Simulation summary

With r2SCAN+U, we obtain for FeAsO4 (ferric arsenate) in Cmcm a site magnetic moment (max.) of 3.97 Bohr magnetons, a saturation magnetization of 0.00 T and an E(lowest non-FM order) − E(FM) of -27 meV per magnetic atom. In the lab, FeAsO4 (P21/c) shows an ordered moment of 4.01 μB (for Fe, 4.2 K, time-of-flight neutron powder diffraction).